Within HSE06+D3, rhombohedral yttrium indium oxide (YInO₃) (space group #148) is found to have a calculated energy gap of 4.79 eV. In experiments on YInO3 (P63cm), the band gap is 3.8 eV (powder, diffuse reflectance edge).